Computed values

| Crystal | Space group | Method | Energy of formation [eV per atom] | experiment |
|---|---|---|---|---|
| La4Zr3O12 | P-1 | DFT (PBE) | -3.45 | - |
| GdOF | I4/m | r2SCAN meta-GGA | -3.91 | GdOF (R-3m): formation enthalpy -1201 kJ/mol (powder, 298 K, oxide melt drop solution calorimetry) |
| Li2YScSe4 | R-3m | HSE06 hybrid DFT | -1.84 | - |
| BaRh3As2 | P6/mmm | r2SCAN meta-GGA | -0.69 | - |
| EuB2OF6 | P1 | r2SCAN+rVV10 | -3.36 | - |
| Rb2Pb2Se3 | C2/c | r2SCAN+rVV10 | -0.92 | - |
| Re3S4Br | P-1 | r2SCAN+rVV10 | -0.63 | - |
| CsK4Br5 | Immm | r2SCAN+rVV10 | -1.97 | - |
| VReBr6 | P-31m | r2SCAN+U+rVV10 | -0.73 | - |
| Ca4NiO5 | R-3m | r2SCAN+U | -2.84 | - |
| KTiCl3 | Pnma | r2SCAN+rVV10 | -2.05 | - |
| PaCoAs2 | P4/nmm | r2SCAN meta-GGA | -0.82 | - |